BiCuF6 (space group R-3) | HSE06 | total magnetic moment per atom: 0.00 μ_B/atom
TlGdS2 (space group R-3m) | r2SCAN | maximum local moment m_max: 6.97 μ_B | saturation magnetic polarisation Js: 0.00 T | energy by which FM order is favored over the best competing order: -3 meV per magnetic atom
MgTiF6 (space group R-3) | r2SCAN | computed minimum direct energy gap: 5.36 eV
Na2LiPO4 (space group Pmn21) | r2SCAN | formation enthalpy: -2.41 eV atom⁻¹
dittmarite-type KMgPO4·H2O | HSE06 | computed E_gap: 6.96 eV
Yb2O3 (space group R-3c) | the Hubbard-I limit (on PBEsol, with multiplets scaled to measurement) | valency of the lanthanide ion within Hubbard-I: 3 | CT energy (filled bands → 4f): 4.2 eV
ordered Hg0.5Cd0.25Zn0.25Po (space group I-42m) | r²SCAN+rVV10 | bulk modulus B0: 34 GPa
SbSeI (space group Pnma), gap: HSE06, wavelength: 589, thickness: 500 | an independent-particle absorption spectrum (r²SCAN, shifted to HSE06's gap) | computed energy of the absorption threshold above the fundamental gap: 0.11 eV | polarization anisotropy of the absorption onset: 0.22 eV | optical absorption coefficient α at 589 nm: 2.21 per μm | maximum theoretical power conversion efficiency (PCE) of a solar absorber layer 500 nm thick: 20.8 %